Computed values

compound  symmetry  case  functional  remark  result  measured
trigonal PtIr  P-3m1, no. 164  -  GGA-PBEsol  -  in-plane ρλ product 4.734 10⁻¹⁶ Ω m²; ρλ product along [001] 6.463 10⁻¹⁶ Ω m²  -
rutile (TiO$_{2}$)  -  -  GGA-PBE  doubtful  CBM effective mass 0.87 m_e  TiO2 (anatase, I41/amd): electron mass = 1 m_e (approximate)
rhombohedral NaNO$_{3}$  R3m, no. 160  -  MACE-MPA-0 (machine-learned potential)  -  atomic volume 13.1 Å³ per atom  NaNO3 (R-3c): volume = 12.50 Å³/atom (diffraction)
trigonal CsRbBr$_{2}$  P-3m1, no. 164  -  GGA-PBEsol  -  calculated minimum direct band gap 4.225 eV  -
1T-HfSe2  P-3m1  -1% uniaxial strain along [11-20]  PBE+D3(BJ)  -  lattice constant a 3.712 Å; c 6.076 Å; calculated density 7.753 g/cm³; average nearest-neighbor distance ⟨d$_{NN}$⟩ 2.663 Å; shortest bond length from Hf to its first coordination sphere 2.663 Å; first-shell Hf bond distance (max.) 2.671 Å  unstrained HfSe2 (P-3m1): a = 3.75, c = 6.16 Å (X-ray diffraction), density = 7.46 g/cm³
cubic TlAlO$_{2}$  Fd-3m, no. 227  -  HSE06@PBE  -  calculated minimum direct band gap 3.746 eV  -
tetragonal HfZr$_{2}$SiO$_{8}$  I-4, no. 82  -  MACE-MPA-0 (machine-learned potential)  -  C11 318.3 GPa; C12 224.2 GPa; C13 125.2 GPa; C33 302.7 GPa; C44 -1.43 GPa  -
beta-Co  -  uniaxial strain ∥ [110]: -1.5%  PW91  -  total magnetic moment per atom 1.61 Bohr magnetons per atom  unstrained Co (fcc, Fm-3m): saturation moment per atom = 1.74 μB (saturation magnetization)
monoclinic MnFeTiO$_{5}$  Cm, no. 8  -  GGA-PBEsol  -  maximum local spin moment 3.447 μ_B  -
tetragonal WMoO$_{6}$  P4/mmm, no. 123  at 4 GPa  vdW-DF-cx  -  atomic volume 13.7 Å³ per atom  -
orthorhombic ZnIn$_{2}$Se$_{4}$  Aem2, no. 39  -  GGA-PBEsol  -  lattice constant a 8.023 Å; b-axis lattice constant 8.031 Å; c 11.46 Å; calculated density 5.496 g/cm³; average nearest-neighbor distance ⟨d$_{NN}$⟩ 2.516 Å  ZnIn2Se4 (I-4): density = 5.36 g/cm³ (direct experimental density, not x-ray)
tetragonal CaPd$_{2}$As$_{2}$  I4/mmm, no. 139  -  MACE-MPA-0 (machine-learned potential)  -  atomic volume 19.4 Å³ per atom  -